Calculated properties

rhombohedral CuNaNbO6Ta [R3, no. 146] | PBE0 | theoretical minimum direct band gap: 2.770 eV
cubic potassium metaniobate, (110)-plane biaxial strain: -2.25% | GW (G0W0 from PBE) | theoretical minimum direct band gap: 2.926 eV
SSeW, nanosheet, uniaxial strain of +3% in the sheet plane, transverse to the shortest primitive vector | GLLB-SC | theoretical minimum direct band gap: 2.140 eV
rhombohedral Bi2GeSnTe5 [R3m, no. 160], (0001)-plane biaxial strain: -0.5% | HSE06 (remark: doubtful: the gap is so narrow that the bands may be crossed or inverted) | theoretical minimum direct band gap: 0.184 eV
cubic perovskite lead(II) titanate | GW (G0W0 from PBE) | theoretical minimum direct band gap: 3.076 eV
hexagonal MoSe8W3 [P-6m2, no. 187], under biaxial strain of +1% in the (0001) plane, other dimensions fixed | PBE+D3(BJ) | theoretical minimum direct band gap: 1.189 eV
ZrHf2TiO8 [C222] | HSE06 | theoretical minimum direct band gap: 4.500 eV
rocksalt thallium monobromide, under uniaxial strain of +1.2% in the [001] direction | MS2 | theoretical minimum direct band gap: 2.102 eV [measured: unstrained TlBr (Pm-3m): smallest direct gap 3.05 eV (optical)]
orthorhombic BiLiO6Ti2 [Pmm2, no. 25], under uniaxial strain of +2.4% in the [100] direction | rSCAN | theoretical minimum direct band gap: 3.553 eV
orthorhombic GeO4Si [C2221, no. 20], +2% [001] uniaxial strain, lateral dimensions fixed | PBE | theoretical minimum direct band gap: 4.226 eV
rhombohedral AlInO3 [R32, no. 155] | HSE06@PBE | theoretical minimum direct band gap: 4.531 eV
monoclinic Ge2Se3Sn [Cm, no. 8] | PBE | theoretical minimum direct band gap: 0.197 eV
monoclinic Al3N8Sc5 [P2/m, no. 10], ordered, space group Pm, 54% unlike pairs | revPBE | theoretical minimum direct band gap: 0.538 eV
chalcopyrite copper aluminum selenide | RPBE | theoretical minimum direct band gap: 0.902 eV [measured: band gap 2.65 eV (chalcopyrite, 110 K, direct)]
tetragonal O6SnSr2Ti [I4/m, no. 87] | HSE06 | theoretical minimum direct band gap: 4.740 eV
orthorhombic zinc tin trioxide (ZnSnO3) [Pnma, no. 62] | HSE06 | theoretical minimum direct band gap: 3.063 eV [measured: ZnSnO3 (R-3): optical gap 3.7 eV (at an unstated temperature, by optical absorption)]